MACE-MPA-0 (machine-learned potential) predicts that La2MgSiO6 (I4/m, No. 87) (-2.4% biaxial strain in the (001) plane) has a volume per atom of 11 A^3/atom.
MACE-MPA-0+D3(BJ) (machine-learned potential) predicts that Rh3P3ICl5 (P31m, No. 157) has a volume per atom of 22 A^3/atom.
r2SCAN gives β-MoB2 (R-3m) a volume per atom of 9 A^3/atom. In experiments on MoB2 (P6/mmm), the volume is 8.27 Å³/atom (diffraction).
optB88-vdW predicts that TaZr3C4 (Cmmm, No. 65) has a volume per atom of 13 A^3/atom.